When orthorhombic In4BAs5 (Imm2) is calculated with DFT-r2SCAN, the mean atomic volume is 25.1 Å³ per atom.

When MgZn4Se2Te3 (R3m) (-2% uniaxial strain along [1-100]) is calculated with DFT-HSE06, the mean atomic volume is 27.2 Å³ per atom.

We ran BLYP on cubic calcium hexafluoroplumbate(IV) (Fm-3m) (at 4 GPa) and found that its mean atomic volume is 19.8 Å³ per atom.

When tetragonal In3Ru (P42/mnm) ((110)-plane biaxial strain: -2.4%) is calculated with DFT-r2SCAN, the mean atomic volume is 21.8 Å³ per atom.

We ran vdW-DF3-opt2 on MgScPt (P21/m) and found that its mean atomic volume is 18.4 Å³ per atom.

We ran DFT-r2SCAN on Mg3Cd2HgS6 (P3m1) and found that its mean atomic volume is 24.1 Å³ per atom.

We ran DFT-r2SCAN on rhombohedral zinc carbodiimide (R-3m) and found that its mean atomic volume is 10.6 Å³ per atom. Experiment gives ZnCN2 (I-42d) a volume of 13.16 Å³/atom (293 K, diffraction).

We ran DFT-HSE06 on triclinic RbKI2BrCl (P1) and found that its mean atomic volume is 43.3 Å³ per atom.